## WO3 (Pm-3m), +2.4% biaxial strain in the (001) plane
DFT (LDA) results
V/N: 14.0 Å³/atom
expt.: unstrained WO3 (P21/c): volume 13.22 Å³/atom (diffraction)

## Cd$_{3}$Mg$_{3}$S$_{5}$Te (P3m1), shear strain of +2.25% between the [0001] and [1-100] directions
DFT-PBEsol results
theoretical lowest direct bandgap: 0.176 eV

## marcasite FeTe2 (Pnnm)
PET-OMAD-S (machine-learned potential) results
V/N: 20.6 Å³/atom
expt.: volume 21.44 Å³/atom (diffraction)

## ZnGeN$_{2}$ (R3m)
PET-MAD-S 1.6 (machine-learned potential) results
remark: without LO-TO splitting
top zone-centre optical mode: 801 1/cm
expt.: ZnGeN2 (Pna21): highest zone-centre phonon 785.9 cm⁻¹ (single crystal, polarized micro-Raman)

## InPbSi (P6$_{3}$/mmc)
MS2 results
remark: doubtful: it includes the strain energy of another functional's geometry
ΔE$_{f}$: 0.46 eV per atom

## SrPd$_{2}$As$_{2}$ (P4/nmm)
DFT-PBE results
remark: doubtful: it includes the strain energy of another functional's geometry
ΔE$_{f}$: -0.69 eV per atom

## ordered CdS$_{0.25}$Se$_{0.5}$Te$_{0.25}$ (Pm), +1% biaxial strain parallel to (001)
DFT-r2SCAN results
orientationally averaged effective hole mass (harmonic average): 0.270 m_0
ΔE vs. the undeformed cell: 1.064 meV atom⁻¹
mean in-plane normal stress in the tension-positive convention: 0.692 GPa

## ordered GaTe$_{0.25}$Se$_{0.75}$ (P2/m), +3% biaxial strain parallel to (001)
PBE+D3(BJ) results
V/N: 27.0 Å³/atom

## HfNb2C3 (C2/m)
DFT-PBE results
density of states N(E) averaged over approximately E$_{F}$ ± 0.4 eV: 0.319 states/eV per atom

## Nb3Tl (Pm-3n)
DFT-PBEsol results
density of states N(E) averaged over approximately E$_{F}$ ± 0.2 eV: 1.452 states/eV per atom

## orthorhombic FeB$_{4}$, at a pressure of 5 GPa
DFT-PBEsol results
unit-cell edge length a: 4.446 Å
b-axis length: 5.257 Å
cell length c: 2.973 Å
mass density: 4.736 g/cm^3
mean nearest-neighbor separation: 1.753 Å
shortest bond length from Fe to its first coordination sphere: 1.985 Å
expt.: FeB4 (orthorhombic Pnnm): a = 4.579, b = 5.298, c = 2.999 Å (single crystal X-ray diffraction, on the paper's own axes)

## NiSi (Pmmn)
PET-OMat-S (machine-learned potential) results
ΔE$_{f}$: -0.45 eV per atom
expt.: NiSi (Pnma): formation enthalpy -89.6 kJ/mol (298 K)

## Mg$_{2}$H$_{2}$GeO$_{5}$ (Imm2), shear strain of +4.5% between the [010] and [001] directions
DFT (LDA) results
remark: doubtful: the cell may not be fully relaxed
theoretical VBM–CBM gap: 3.58 eV

## Ge$_{3}$C (P3m1)
GFN1-xTB (tight binding) results
minimum optical phonon frequency ω$_{min}$ at the Γ point (imaginary modes negative): 59.86 1/cm

## V$_{2}$W$_{5}$N$_{7}$ (Amm2), shear strain of +4.5% between the [010] and [001] directions
DFT-PBE results
theoretical VBM–CBM gap: 0.00 eV

## SiGe (Pnma), +3% uniaxial strain along [010]
MACE-MPA-0 (machine-learned potential) results
ΔE vs. the undeformed cell: 7.309 meV atom⁻¹
σ$_{uniaxial}$ (tensile > 0): 3.521 GPa

## Ru3PtPdNi (Pmm2)
DFT-PBE results
ΔE$_{f}$: 0.17 eV per atom

## GaS, sheet, on the lattice of GaSe
DFT (LDA) results
remark: doubtful
orientationally averaged effective hole mass (harmonic average): 1.816 m_0

## B$_{2}$NP (P-6m2)
r²SCAN+rVV10 results
V/N: 12.4 Å³/atom

## gamma-AlH$_{3}$, +1% uniaxial deformation along [100]
vdW-DF results
ΔE vs. the undeformed cell: 0.231 meV atom⁻¹
σ$_{uniaxial}$ (tensile > 0): 0.722 GPa

## ordered Ge$_{0.75}$Sn$_{0.25}$Se$_{0.875}$Te$_{0.125}$ (Pm), +1.5% biaxial strain parallel to (001)
MACE-MPA-0 (machine-learned potential) results
V/N: 25.9 Å³/atom

## Bi$_{2}$SbS$_{3}$ (P-3m1), at a pressure of 0.5 GPa
DFT (LDA) results
volumetric change: -0.771 %

## TiNb$_{4}$VN$_{6}$ (Pmm2), at a pressure of 4 GPa
DFT-r2SCAN results
unit-cell edge length a: 3.039 Å
b-axis length: 4.330 Å
cell length c: 9.228 Å
mass density: 7.584 g/cm^3
mean nearest-neighbor separation: 2.131 Å
shortest bond length from V to its first coordination sphere: 2.074 Å

## Na$_{2}$HgI$_{4}$ (I-4), -2% biaxial strain parallel to (001)
DFT-PBEsol results
effective mass of electrons: 0.41 m_0

## Ga$_{2}$AlSb$_{3}$ (P3m1)
DFT-PBEsol results
ΔE$_{f}$: -0.11 eV per atom

## ordered Ge$_{0.5}$Si$_{0.5}$O$_{2}$ (C2), at a pressure of 4 GPa
HSE06@PBE results
theoretical lowest direct bandgap: 6.368 eV

## Bi$_{4}$Ti$_{3}$O$_{12}$ (C2/m), at a pressure of 8 GPa
optB88-vdW results
effective mass of electrons: 0.60 m_0

## ordered CsPbBr$_{1.5}$I$_{1.5}$ (Cmmm), -0.75% biaxial strain parallel to (010)
PBE0@PBE results
theoretical lowest direct bandgap: 2.386 eV
expt.: CsPbBr1.5I1.5 (alloy, Pnma): band gap 2.17 eV (film, 295 K, optical absorption)

## CaIn$_{2}$Si$_{2}$ (P4mm)
DFT-PBEsol results
ΔE$_{f}$: 0.05 eV per atom

## InS, ultrathin sheet
DFT-PBE results
minimum optical phonon frequency ω$_{min}$ at the Γ point (imaginary modes negative): 36.03 1/cm

## ordered Sn$_{0.25}$Si$_{0.75}$C (P3m1), (0001) biaxial strain, ε$_{∥}$ = +2.25%, ε$_{⊥}$ = 0
DFT-PBE results
ε$_{s}$: 11.7

## WMoO4 (P-6m2)
MS2 results
orientationally averaged effective hole mass (harmonic average): 0.525 m_0